Simulation summary

crystal, space group, theory, result, experimental value
LiTi3C2, P63/mmc, r2SCAN, ρ_calc 3.50 g/cm3; cohesive energy Ec 5.78 eV atom⁻¹; N(EF) 0.33 per eV per atom, -
CoMnO2, P-4m2, r2SCAN+U, formation energy from the elements -1.59 eV atom⁻¹, -
Cs2LiAcBr6, Fm-3m, DD-r2SCANH with spin-orbit coupling, offset of the lowest direct gap above the band gap computed with DD-r²SCANH 0.00 eV, -
cobalt(III) phosphate, P3_121, r2SCAN, formation energy from the elements -1.84 eV atom⁻¹, -
NbRhPd2, P4/mmm, r2SCAN, shear modulus 111 GPa; Young's modulus of elasticity 288 GPa, -
aluminum selenide, Cc, HSE06, cell volume per atom 25.5 A^3/atom, volume = 24.63 Å³/atom (diffraction)
La5Ni2Sn, I4/mcm, PBEsol, cell volume per atom 26.8 A^3/atom, -
Cu3PS4, I-42m, r2SCAN, compression modulus 89 GPa, -
HeNiO2, R-3m, r2SCAN+rVV10, ρ_calc 3.46 g/cm3; cohesive energy Ec 3.32 eV atom⁻¹, -
La2Ru2Be3, P-3m1, r2SCAN+rVV10, cell volume per atom 19.2 A^3/atom, -
TlLu(PO4)2, C2/m, HSE06, formation energy from the elements -2.36 eV atom⁻¹, -
zinc germanium nitride, Pmc2_1, HSE06, "theoretical smallest direct band-gap energy Eg,dir 2.75 eV; ρ_calc 6.08 g/cm3", ZnGeN2 (Pna21): band gap = 3.2 eV